Calculated properties

Compound & Space group & System & Theory & Remark & Result & lab value \\
\hline
monoclinic La$_{2}$Y$_{2}$PSbBi$_{2}$ & P2/m & - & r²SCAN+SOC & - & density of states within about 0.4 eV of the Fermi level 0.191 states/eV per atom & - \\
SnGeSi & C2/m & - & r²SCAN+rVV10 & - & volume 25.2 Å³/atom & - \\
tetragonal Zr$_{2}$PdH$_{2}$ & I4/mmm & - & LDA & doubtful: it includes the strain energy of another functional's geometry & formation energy -0.69 eV/atom & - \\
Na2MgGeTe4 & I-42m & - & TM & - & theoretical smallest direct gap 0.310 eV & - \\
triclinic SeTe$_{2}$ & P1 & +1% (001) biaxial strain, out-of-plane dimension fixed & r²SCAN+D3(BJ) & - & theoretical band gap 0.50 eV & - \\
A15 W & - & - & PBEsol & without LO-TO splitting & highest zone-center phonon 257 cm-1 & - \\
rhombohedral Zr$_{2}$B & R-3m & - & HSE06 & without LO-TO splitting & highest zone-center phonon 759 cm-1 & - \\
monoclinic LiVO$_{3}$ & Cm & - & PET-OMAD-S (machine-learned potential) & - & volume 15.2 Å³/atom & - \\
monoclinic Ga$_{2}$NSb & Cm & - & PET-OMAD-S (machine-learned potential) & - & volume 19.1 Å³/atom & - \\
rhombohedral BaLa$_{2}$SnO$_{6}$ & R3 & uniaxial [0001] strain of -1.5% & r2SCAN & - & lattice constant a 6.122 Å; lattice constant c 15.49 Å; density 6.240 g/cm³; mean distance to the nearest neighbour 2.203 Å; shortest distance from O to its first shell of neighbours 2.090 Å; longest distance from O to its first shell of neighbours 2.534 Å & - \\
rhombohedral CsScSSe & R3m & - & HSE06 & - & formation energy -1.81 eV/atom & - \\
hexagonal NbMo$_{3}$Se$_{8}$ & P-6m2 & - & PBEsol+DMFT & - & largest lasting moment of a d shell in the paramagnet 0.239 μB; largest instantaneous moment of a d shell 1.761 μB; mass enhancement of the quasiparticles 1.145 & - \\
orthorhombic Sr$_{2}$CdO$_{3}$ & Immm & - & GW (G₀W₀@r²SCAN) & - & theoretical smallest direct gap 3.569 eV & - \\
tetragonal LiLa$_{2}$CuO$_{2}$S$_{2}$ & P-4m2 & - & HISS & - & theoretical smallest direct gap 3.811 eV & - \\
tetragonal Ru$_{2}$PtIn & I4/mmm & - & LDA & - & formation energy 0.11 eV/atom & - \\
tetragonal AgLaCuGa$_{2}$ & I-4m2 & - & AM05 & - & density of states within about 0.2 eV of the Fermi level 0.554 states/eV per atom & - \\
LaMnSbO6 & P312 & - & PBEsol+DMFT & - & largest lasting moment of a d shell in the paramagnet 2.962 μB; largest instantaneous moment of a d shell 3.161 μB & - \\
CdHg2ZnTe2S2 & Cm & - & MS2 & doubtful: it includes the strain energy of another functional's geometry & energy of mixing from CdHg2ZnTe4 and CdHg2ZnS4 in the Cm structure 48.94 meV/atom & - \\
cubic BaPdTe & F-43m & - & rVV10 & - & volume 31.4 Å³/atom & - \\
orthorhombic LaNi$_{4}$Si & Cmmm & - & HSE06 & - & formation energy -0.52 eV/atom & - \\
tetragonal AgBiOSe & P4/nmm & (110)-plane biaxial strain: +1.5% & PBEsol & - & energy relative to the unstrained cell 3.783 meV/atom; mean in-plane stress, positive in tension 2.125 GPa & - \\
HfZrTi2S8 & P3m1 & - & HSE06 & - & theoretical smallest direct gap 1.252 eV & - \\
zinc-blende GaSb & - & (001)-plane biaxial strain: -2% & PBEsol & - & lowest optical phonon at the zone centre (negative if imaginary) 225.1 cm⁻¹; mean lattice thermal conductivity at 300 K 31.03 W/(m K); lattice thermal conductivity across the c axis at 300 K 30.47 W/(m K); lattice thermal conductivity along the c axis at 300 K 32.15 W/(m K); mean lattice thermal conductivity at 300 K with a single isotope of each element 31.93 W/(m K) & unstrained GaSb (F-43m): thermal conductivity 40 W/(m K) (300 K); unstrained GaSb (cubic, F-43m): thermal conductivity 0.35 W/(cm K) (298 K); unstrained GaSb (zincblende, F-43m): thermal conductivity 33 W/(m K) (298 K) \\
monoclinic Au$_{2}$Ag$_{8}$InSb & C2/m & at 2.5 GPa & r2SCAN & - & lowest optical phonon at the zone centre (negative if imaginary) 52.10 cm⁻¹ & - \\
cubic CrFeCoGe & F-43m & - & PET-OMat-S (machine-learned potential) & - & bulk modulus 141 GPa & - \\
Cu2SnCl6 & R-3 & - & rVV10 & without LO-TO splitting & highest zone-center phonon 268 cm-1 & - \\
rhombohedral LiGeP & R3m & - & PBEsol & - & volume 18.5 Å³/atom & - \\
low-temperature orthorhombic NaCN & Pmmn & - & HSE06 & - & theoretical band gap 6.86 eV & - \\
rhombohedral HgGeF$_{6}$ & R-3 & - & PBEsol & - & elastic constant C33 49.78 GPa; elastic constant C44 20.01 GPa; Poisson's ratio (Hill average) 0.267; longitudinal speed of sound in a polycrystal 2.546 km/s; transverse speed of sound in a polycrystal 1.435 km/s; elastic Debye temperature 198.1 K & - \\
orthorhombic TiS$_{3}$ & Cmcm & (010)-plane biaxial strain: +0.75% & HSE06+D3(BJ) & - & volume 17.7 Å³/atom & unstrained TiS3 (P21/m): volume 18.12 Å³/atom (293 K, diffraction) \\
ZrNbGe2Sb2 & P4mm & - & r2SCAN & - & volume 20.1 Å³/atom & - \\
MoNi & Pmma & on the lattice of MoRh & PBEsol & doubtful & mean Fermi velocity 2.844 10⁵ m/s & - \\